Computed values

compound & space group & system & functional & remark & result & lab value \\
\hline
Y$_{16}$Pt$_7$Ge$_8$ & Pm & - & PBEsol & - & shear modulus of elasticity 42 GPa; Young's modulus 108 GPa & - \\
OsAsP & Pmn2$_1$ & - & HSE06 & - & calculated band-gap energy 1.4 eV & - \\
Sr$_7$Ta$_2$O$_{12}$ & P2/c & - & r²SCANh & - & formation energy per atom -3.2 eV atom⁻¹ & - \\
VTcSi$_4$(001) & Cmmm & - & r2SCAN & - & surface energy 2.0 J/m² & - \\
Y$_8$C$_5$ & C2/m & - & r2SCAN & - & formation energy per atom -0.4 eV atom⁻¹ & - \\
CsCu5AuP2 & P4/mmm & - & r2SCAN & - & formation energy per atom -0.2 eV atom⁻¹ & - \\
MoPt$_3$ & C2/m & - & r2SCAN & - & formation energy per atom -0.3 eV atom⁻¹ & - \\
BaAlGe & P-6m2 & - & r2SCAN & - & shear modulus of elasticity 38 GPa; Young's modulus 90 GPa & - \\
Zn$_2$AuAlSe$_4$ & R-3m & - & r2SCAN & - & bulk modulus K 66 GPa & - \\
Ti$_3$AlSnB$_3$ & P-6m2 & - & r2SCAN & - & magnetization M 0.0 μB per atom & - \\
Na$_2$HfGeO$_5$ & P2$_1$/c & - & HSE06 & - & calculated band-gap energy 5.1 eV & - \\
HgZnGa$_3$As$_3$Se$_2$ & R3m & - & r²SCAN+rVV10 & - & magnetization M 0.0 μB per atom & - \\
WO$_3$ & I4$_1$md & - & r²SCAN+U & - & average volume per atom 17 Å3/atom & WO3 (P21/c): volume = 13.22 Å³/atom (diffraction) \\
CsSc$_3$Ru$_2$Sn & I4/mmm & - & PBEsol & - & ρ 5.76 g cm⁻³; E$_{hull}$ (compound itself excluded from the hull) 95 meV per atom; electronic density of states at the Fermi level N(E$_F$) 0.58 per eV per atom & - \\
orthorhombic BaCl2 & Pnma & - & HSE06 & - & calculated band-gap energy 6.3 eV & - \\
Ta$_4$Nb$_4$InSe$_3$ & P4mm & - & optB88-vdW & - & ρ 10.51 g cm⁻³; E$_{hull}$ (compound itself excluded from the hull) 45 meV per atom; electronic density of states at the Fermi level N(E$_F$) 0.75 per eV per atom & - \\
ZrV(BO3)2 & R-3 & (10-14) surface, on: cation & r2SCAN & with the H2O split & energy change upon H$_2$O adsorption on a metal or metalloid ion -1.54 eV & - \\
Al2AsP & P-4m2 & - & an optimally tuned hybrid with spin-orbit coupling & - & calculated band-gap energy 2.2 eV & - \\
CsCl-type SnTe & - & - & r²SCAN+rVV10 & - & bulk modulus K 45 GPa & SnTe (NaCl type, Fm-3m): bulk modulus = 42 GPa (mean cation polyhedral modulus, equals crystal's by symmetry) \\
V$_7$Te$_{10}$ & C2/m & - & r²SCAN+rVV10 & - & ρ 6.60 g cm⁻³; E$_{hull}$ (compound itself excluded from the hull) 38 meV per atom; E$_{coh}$ per atom 4.05 eV atom⁻¹; electronic density of states at the Fermi level N(E$_F$) 0.48 per eV per atom & - \\
P4S3I2 & Pnma & (120) surface & r²SCAN+rVV10 & - & surface energy 0.2 J/m² & - \\
LaAl$_2$Ge$_2$(0001) & P-3m1 & - & r2SCAN & - & work function φ 4.3 eV & - \\
Li$_2$Zn$_{11}$Ni$_9$Al$_2$O$_{24}$ & P-3m1 & - & r²SCAN+U & - & bulk modulus K 192 GPa & - \\
Zr2CuAu3In2 & P-4m2 & - & HSE06 & - & magnetization M 0.0 μB per atom & - \\
Ta$_2$O$_5$(110) & I4/mmm & - & r2SCAN & - & surface energy 0.6 J/m² & - \\
W$_{17}$InAs$_2$ & I-4m2 & - & r2SCAN & - & average volume per atom 17 Å3/atom & - \\
K$_6$MgI$_8$ & Fm-3m & - & r²SCAN+rVV10 & - & shear modulus of elasticity 7 GPa; Young's modulus 18 GPa & - \\
La3BiO4Se3 & Amm2 & - & DD-RSH-CAM with spin-orbit coupling & - & calculated E$_g$^dir − E$_g$ (DD-RSH-CAM) 0.14 eV & - \\
NaSr$_{23}$B$_8$N$_{24}$ & P4/mmm & - & r2SCAN & - & average volume per atom 17 Å3/atom & - \\
ordered K$_{0.5}$Na$_{0.5}$LaVO$_4$ & P4/nmm & - & r2SCAN & - & maximum local magnetic moment 0.67 μ_B; saturation magnetization 0.00 T; FM stabilisation energy against the most favourable competing order -70 meV per magnetic atom & - \\
IrPd$_2$Al$_2$Pb & I4/mmm & - & r2SCAN & - & shear modulus of elasticity 38 GPa; Young's modulus 98 GPa & - \\
Sr2HoOsO6 & I4/m & - & r2SCAN & 4f moments left out & maximum local magnetic moment 1.37 μ_B; saturation magnetization 0.00 T; FM stabilisation energy against the most favourable competing order -59 meV per magnetic atom & - \\